Calculated properties

formula & symmetry & system & observed & functional & remark & result \\
\hline
SbNS2Cl6 & Immm, orthorhombic & - & - & HSE06+D3 & - & theoretical band gap 2.97 eV \\
Ni5Ge & C2/m, monoclinic & under biaxial strain of +2% in the (100) plane & - & DFT (r2SCAN) & - & longest distance from Ni to its first shell of neighbours 2.572 Å; strain normal to the (100) plane -1.526 % \\
Au2CdSiS3Se & Cm, monoclinic & - & - & WC & - & hole mass (harmonic mean over directions) 0.405 m_e \\
MnAlPb & P4/nmm, tetragonal & - & - & DFT (r2SCAN) & - & density of states within about 0.2 eV of the Fermi level 0.523 states/eV per atom; spin polarisation near the Fermi level -30.82 %; largest spin moment on one atom 3.060 μB \\
Cu2HgSiSeS2Te & Cm, monoclinic & - & - & DFT (PBEsol) & doubtful & mean electron mass 0.18 m_e \\
Mg2ZnHgSe4 & Cm & +2% uniaxial strain along [100] & - & DD-PBE0 & - & theoretical smallest direct gap 1.863 eV \\
LaLiIn & P63/mmc, hexagonal & - & - & DFT (r2SCAN) & - & energy of formation -0.44 eV/atom \\
BaCa3S4 & Cmmm & Imma order & - & RPA@r2SCAN & - & energy of formation -2.46 eV/atom \\
Pt3Ni3Zn2 & Pmmm, orthorhombic & - & - & DFT (r2SCAN) & - & energy of formation -0.30 eV/atom \\
ZnSc3AsTe4 & P1 & - & - & r2SCANh & - & theoretical smallest direct gap 2.344 eV \\
Y2C3 & I-43d & +1.6% uniaxial strain along [001] & - & PET-OMat-S (machine-learned potential) & - & volume 14.1 Å³/atom \\
AuCl3 & P21/c, monoclinic & +3% (001) biaxial strain, out-of-plane dimension fixed & - & DFT (LDA) & doubtful & hole mass (harmonic mean over directions) 2.364 m_e \\
ScPO4 & Cmcm, orthorhombic & - & - & SCAN & - & mean electron mass 1.33 m_e \\
ScSeF & P63mc & - & - & DFT (PBEsol) & - & static permittivity 16.4 \\
Ta4Nb5 & P-3m1, trigonal & - & - & optB88-vdW & - & density of states within about 0.2 eV of the Fermi level 1.424 states/eV per atom \\
BaMgAu & P4/nmm & - & - & DFT (r2SCAN) & - & bulk modulus 17 GPa \\
NaCrS2 & P-3m1, trigonal & - & - & PBEsol+DMFT & - & largest lasting moment of a d shell in the paramagnet 3.079 μB; largest instantaneous moment of a d shell 3.289 μB \\
Ni2AuZn & I4/mmm, tetragonal & under biaxial strain of -1.5% in the (001) plane & - & DFT (PBEsol) & doubtful: the average over energy may be far from the value at the Fermi level itself, and can even change the other way & density of states within about 0.2 eV of the Fermi level 0.888 states/eV per atom \\
BaSrPBr & R3m & - & - & DFT (r2SCAN) & - & energy of formation -1.88 eV/atom \\
CH4N2Se & P4/nmm, tetragonal & - & - & HSE06+D3(BJ) & - & theoretical band gap 4.78 eV \\
RbKNaSb & P-6m2, hexagonal & - & - & DFT (r2SCAN) & - & energy of formation -0.56 eV/atom \\
BaZn2O3 & Cmmm, orthorhombic & - & - & PET-OMat-S (machine-learned potential) & - & volume 16.5 Å³/atom \\
Sn3SeS3Te2 & P3m1 & - & - & HSE06+D3(BJ) & doubtful: it includes the strain energy of another functional's geometry & energy of formation -0.34 eV/atom \\
PdNiCuIn & Pmmm & - & - & hybrid DFT (HSE06) & - & lowest optical phonon at the zone centre (negative if imaginary) 104.6 cm⁻¹ \\
In2B2As3Bi & Fmm2, orthorhombic & - & - & PET-OMat-S (machine-learned potential) & - & energy of formation 0.27 eV/atom \\
PtC2O4 & P21/c, monoclinic & - & - & DFT (LDA) & - & hole mass (harmonic mean over directions) 1.553 m_e \\
Ni3Sb4 & C2/m, monoclinic & P = 7.5 GPa & - & DFT (PBEsol) & - & lattice constant a 11.92 Å; lattice constant b 3.943 Å; lattice constant c 5.308 Å; density 9.158 g/cm³; mean distance to the nearest neighbour 2.534 Å \\
NaTiSe2 & C2/c & - & - & hybrid DFT (HSE06) & - & theoretical band gap 1.08 eV \\
Al7As4Sb3 & R3 & +0.8% uniaxial strain along [0001] & - & DFT (LDA) & - & hole mass (harmonic mean over directions) 0.210 m_e \\
FeB2 & R-3m, rhombohedral & - & FeB2 (P6/mmm): volume 8.12 Å³/atom (diffraction) & DFT (PBEsol) & - & volume 7.5 Å³/atom \\
RbCrTeO6 & P312, trigonal & P = 5 GPa & - & hybrid DFT (HSE06) & - & theoretical band gap 2.52 eV \\
Au6In & R-3 & - & - & DFT (r2SCAN) & - & density of states within about 0.2 eV of the Fermi level 0.302 states/eV per atom \\